Computed values

With SevenNet-l3i5 (machine-learned potential), we obtain for tetragonal Ni2CuAl [#123] a formation energy of -0.41 eV per atom. Experiment gives Ni2CuAl (alloy, Pm-3m) a formation enthalpy of -155.6 kJ/mol (high-temperature direct reaction calorimetry).
With HSE06, we obtain for beta-Ga2O3 (at p = 5 GPa) a calculated band gap of 4.33 eV. In experiments on Ga2O3 (β, C2/m) at ambient pressure, the band gap is 4.8 eV (298 K).